Calculated properties

## ZrZn (Pm-3m)
DFT-LDA results
volume: 17.2 Å³ per atom
measured: volume 18.56 Å³/atom (diffraction)

## Hf2ZrSiO8 (C222)
DFT (PBEsol) results
formation energy: -3.30 eV per atom